Simulation summary

compound, space group, case, method, remark, total magnetic moment per atom [μB per atom], lab value
hexagonal Ta₂Ti₃CN₄, "P6̄m2, #187", -, r2SCAN, -, 0.32, -
hexagonal CoPd₅, "P6̄2m, #189", under biaxial strain of +2.25% in the (101̄0) plane, LDA (VWN), -, 0.64, -
tetragonal MgTaCo₂, "P4/mmm, #123", "(001) plane strained biaxially by +1.6%, remaining dimensions unchanged", r2SCAN+rVV10, -, 0.34, -
MgCrF6, R-3, -, HSE06, -, 0.25, -
tetragonal MnGaSn, "I4mm, #107", under biaxial strain of +1.5% in the (001) plane, HSE06, -, 0.00, -
orthorhombic BaCu₃O₄, "Cmmm, #65", under biaxial strain of +2% in the (010) plane, r2SCAN, -, 0.12, -
monoclinic CaFeOS, "P2₁, #4", under biaxial strain of +1.2% in the (100) plane, PBEsol, -, 0.00, -
HfVF6, Fm-3m, -, r2SCAN, -, 0.38, -
cubic NbCoNiAl, "F4̄3m, #216", at 4.5 gigapascals, r2SCAN, -, 0.40, -
Mn2CoGa, P4mm, on the lattice of Mn2CoAl, r2SCAN, doubtful: a reported test of magnetic order or of stability may not show what is said of it, 1.97, "unstrained Mn2CoGa (F-43m): saturation moment per atom 0.505 μB (polycrystal, SQUID magnetometry at 5 K in 5 T)"
Cs2MnF2Cl4, I4/mmm, -, PBEsol+U, -, 0.33, -
Sr2CuI6, C2/m, -, LDA, -, 0.00, -
paramontroseite VO2, Pnma, "+2% biaxial strain in the (001) plane, other dimensions held", PBEsol, -, 0.33, -
tetragonal LaCoNiP₂, "I4̄m2, #119", under biaxial strain of +1% in the (001) plane, PBEsol, -, 0.20, -
hexagonal TiBiS₂, "P6̄m2, #187", under +3.6% shear between [112̄0] and [0001], r2SCAN, -, 0.23, -
monoclinic CrIr₂, "C2/m, #12", -, HSE06, -, 0.00, -
ScFe4Au, F-43m, -, r2SCAN, -, 1.60, -
FeCo2In4, I4/mmm, -, PBEsol+SOC, doubtful, 0.02, -
trigonal TiCrSi₃C₅, "P3m1, #156", -, r2SCAN, -, 0.20, -
tetragonal MnZn₃Te₄, "P4̄2m, #111", under biaxial strain of +0.8% in the (110) plane, r2SCAN+rVV10, -, 0.00, -
CuAl2-type iron digermanide, -, "ε_[001] = -2.4%, uniaxial", PBEsol, -, 0.37, -
orthorhombic Co₃NiCu₂Sn₂, "Fmmm, #69", -, rVV10, -, 0.15, -
spinel MgV2O4, Fd-3m, -, PBEsol+SOC, not the ground state, 0.55, -
tetragonal Fe₃Ni₂, "I4/mmm, #139", -, LDA, -, 1.64, "Fe0.6Ni0.4 (alloy, Fm-3m): saturation moment per atom 1.673 μB (5 K, SQUID magnetometry)"
monoclinic MgMn₃STe₃, "C2, #5", -, PBEsol, -, 0.00, -
VRuCuAu, Pmmm, -, PBEsol+SOC, -, 0.23, -
rhombohedral Na₂CrSnI₆, "R3, #146", -, PBEsol+SOC, -, 0.40, -
orthorhombic CdMn₂NAs, "Cmcm, #63", -, WC, -, 0.00, -
tetragonal ReAg₈, "I4/mmm, #139", -, r2SCAN, -, 0.34, -
hexagonal TaRu₃Co₂, "P6̄m2, #187", -, AM05, -, 0.34, -
monoclinic V₂CrW₃Pt₆, "C2/m, #12", -, PBEsol, not the ground state, 0.09, -
rhombohedral KOsF₆ (potassium hexafluoroosmate(V)), "R3̄m, #166", -, HSE06, -, 0.38, -